Computed values

Mo2N (dimolybdenum nitride) (#141) by DFT (PBEsol) -> volume 11.8 Å³ per atom [experiment: volume = 11.76 Å³/atom (diffraction)]
matlockite-type SrFCl (#129) by DFT (PBE) (remark: without LO-TO splitting) -> top optical phonon 296 cm⁻¹